In the lab, V3KO8 (P21/m) shows a band gap of 1.91 eV (powder, diffuse reflectance). r2SCAN0 gives V$_{3}$KO$_{8}$ (No. 11) a calculated largest energy gap near the Fermi level of 4.451 eV and a calculated HOMO-LUMO energy gap ΔE$_{HL}$ of 4.451 eV.
HSE06 predicts that H substituting for O in 2H-CuAlO2 (P63/mmc) (1 in 16) has a calculated largest energy gap near the Fermi level of 2.925 eV and a calculated HOMO-LUMO energy gap ΔE$_{HL}$ of 0.000 eV.
HSE06 predicts that neutral tin on the sulfur site (Sn$_{\mathrm{S}}$) (site 2 of 2) in Sn$_{3}$PS$_{4}$F$_{3}$ (No. 146) (33-atom cell) has a calculated largest energy gap near the Fermi level of 1.319 eV and a calculated HOMO-LUMO energy gap ΔE$_{HL}$ of 1.319 eV.
B1WC gives a neutral Sc-on-Al antisite (site 2 of 2) in Sc2InAl3N6 (P-3m1) (48-atom cell) a calculated largest energy gap near the Fermi level of 2.239 eV and a calculated HOMO-LUMO energy gap ΔE$_{HL}$ of 2.239 eV.
HSE06+D3(BJ) gives tellurium replacing bromine (Te$_{\mathrm{Br}}$) in YClBr$_{2}$ (No. 12) (1 in 16) a calculated largest energy gap near the Fermi level of 1.998 eV, a calculated HOMO-LUMO energy gap ΔE$_{HL}$ of 1.861 eV, a total magnetization of the cell of 1 μB and a largest single-site spin moment (m$_{max}$) of 0.635 μB.
Measurements on undoped SnCaO3 (R-3) find a band gap of 4.4 eV (powder, optical absorption). r2SCAN gives palladium replacing tin (Pd$_{\mathrm{Sn}}$) in ilmenite-type SnCaO$_{3}$ (1 in 8) a calculated largest energy gap near the Fermi level of 2.624 eV and a calculated HOMO-LUMO energy gap ΔE$_{HL}$ of 2.624 eV.
Experimentally, WMgO4 (P2/c) has a band gap of 4.06 eV (wolframite, monoclinic). HSE06 predicts that wolframite-type WMgO$_{4}$ (No. 13) has a calculated largest energy gap near the Fermi level of 4.774 eV and a calculated HOMO-LUMO energy gap ΔE$_{HL}$ of 4.774 eV.
HSE06 predicts that neutral tellurium on the lead site (Te$_{\mathrm{Pb}}$) in Cd$_{3}$PbSe$_{2}$Te$_{2}$ (No. 6) (32-atom cell) has a calculated largest energy gap near the Fermi level of 1.327 eV and a calculated HOMO-LUMO energy gap ΔE$_{HL}$ of 1.327 eV.
N12-SX predicts that germanium replacing cadmium (Ge$_{\mathrm{Cd}}$) in CdCN$_{2}$ (No. 166) (1 in 16) has a calculated largest energy gap near the Fermi level of 3.526 eV and a calculated HOMO-LUMO energy gap ΔE$_{HL}$ of 3.526 eV.
RS-DDH predicts that vanadium replacing hafnium in Hf$_{3}$La$_{2}$O$_{9}$ (No. 197) (1 in 6) (remark: doubtful) has a calculated largest energy gap near the Fermi level of 3.602 eV.
HSE06 predicts that neutral antimony on the arsenic site (Sb$_{\mathrm{As}}$) (site 2 of 2) in In$_{6}$P$_{2}$As$_{3}$Sb (No. 115) (24-atom cell) has a calculated largest energy gap near the Fermi level of 0.498 eV and a calculated HOMO-LUMO energy gap ΔE$_{HL}$ of 0.498 eV.
TASK gives a neutral missing zinc atom (V$_{\mathrm{Zn}}$) (site 1 of 6) in Zn$_{6}$SeTe$_{5}$ (No. 6) (24-atom cell) a calculated largest energy gap near the Fermi level of 2.705 eV and a calculated HOMO-LUMO energy gap ΔE$_{HL}$ of 0.000 eV.
PBEsol predicts that a substitutional arsenic impurity at the tellurium site (As_Te) in tetragonal Rb2KTeH (P4/mmm, no. 123) (1 out of 8) has a calculated largest energy gap near the Fermi level of 1.636 eV and a calculated HOMO-LUMO energy gap ΔE$_{HL}$ of 0.220 eV.
PBEsol gives chlorine replacing sulfur (Cl$_{\mathrm{S}}$) (site 2 of 3) in Pb$_{6}$S$_{5}$Te (No. 164) (1 in 15) a calculated largest energy gap near the Fermi level of 0.243 eV and a calculated HOMO-LUMO energy gap ΔE$_{HL}$ of 0.000 eV.
HSE06 predicts that a neutral Zn vacancy in ZnTiF6 (P-31c) (48-atom cell) has a calculated largest energy gap near the Fermi level of 6.058 eV, a calculated HOMO-LUMO energy gap ΔE$_{HL}$ of 0.234 eV, a total magnetization of the cell of 2 μB and a largest single-site spin moment (m$_{max}$) of 0.162 μB.
As measured, undoped Zn2SiO4 (willemite, R-3) has a band gap of 5.4 eV. HSE06 gives silver replacing zinc (Ag$_{\mathrm{Zn}}$) (site 2 of 3) in Zn$_{2}$SiO$_{4}$-V (1 in 8) a calculated largest energy gap near the Fermi level of 1.793 eV, a calculated HOMO-LUMO energy gap ΔE$_{HL}$ of 1.793 eV, a total magnetization of the cell of 1 μB and a largest single-site spin moment (m$_{max}$) of 0.508 μB.
Measurements on Mg3N2 (Ia-3) find a band gap of 2.8 eV (anti-bixbyite). RS-DDH predicts that cubic Mg$_{3}$N$_{2}$ has a calculated largest energy gap near the Fermi level of 3.116 eV and a calculated HOMO-LUMO energy gap ΔE$_{HL}$ of 3.116 eV.
Measurements on In0.4Ga0.6P (alloy, F-43m) find an optical gap of 1.85 eV (continuous film 3-3.5 nm thick on GaP(111), ion-implanted and annealed, light absorption edge extrapolation). r2SCAN+rVV10 predicts that cadmium replacing gallium (Cd$_{\mathrm{Ga}}$) (site 2 of 2) in ordered In$_{0.4}$Ga$_{0.6}$P (No. 5) (11.1% Cd) has a calculated largest energy gap near the Fermi level of 1.606 eV and a calculated HOMO-LUMO energy gap ΔE$_{HL}$ of 0.000 eV.
HSE06 predicts that ZrAg$_{3}$KSe$_{4}$ (No. 215) has a calculated largest energy gap near the Fermi level of 2.136 eV and a calculated HOMO-LUMO energy gap ΔE$_{HL}$ of 2.136 eV.
HISS gives hafnium replacing zirconium (Hf$_{\mathrm{Zr}}$) in ZrSe$_{2}$Br$_{2}$ (No. 12) (1 in 10) a calculated largest energy gap near the Fermi level of 2.352 eV and a calculated HOMO-LUMO energy gap ΔE$_{HL}$ of 2.352 eV.
DD-RSH-CAM gives selenium replacing oxygen (Se$_{\mathrm{O}}$) (next to 1 Nb) in wolframite NbInO$_{4}$ (1 in 16) a calculated largest energy gap near the Fermi level of 4.452 eV and a calculated HOMO-LUMO energy gap ΔE$_{HL}$ of 4.452 eV.
HSE06 gives TaSr$_{3}$LiO$_{6}$ (No. 167) a calculated largest energy gap near the Fermi level of 5.422 eV and a calculated HOMO-LUMO energy gap ΔE$_{HL}$ of 5.422 eV.
r2SCAN gives Rb substituting for K (site 1 of 2) in K2TlAsCl6 (R3) (1 in 6) a calculated largest energy gap near the Fermi level of 2.446 eV and a calculated HOMO-LUMO energy gap ΔE$_{HL}$ of 2.446 eV.
DD-r2SCANH gives a neutral O vacancy (site 2 of 8) in MgZn7O8 (R3m) (48-atom cell) a calculated largest energy gap near the Fermi level of 2.760 eV and a calculated HOMO-LUMO energy gap ΔE$_{HL}$ of 2.760 eV.